Computed values

Crystal; Space group; Theory; Cell volume per atom [Å³ per atom]; observed
tetragonal zircon bismuth orthovanadate; I41/amd, #141; r2SCAN meta-GGA; 14; volume 14.63 Å³/atom (diffraction)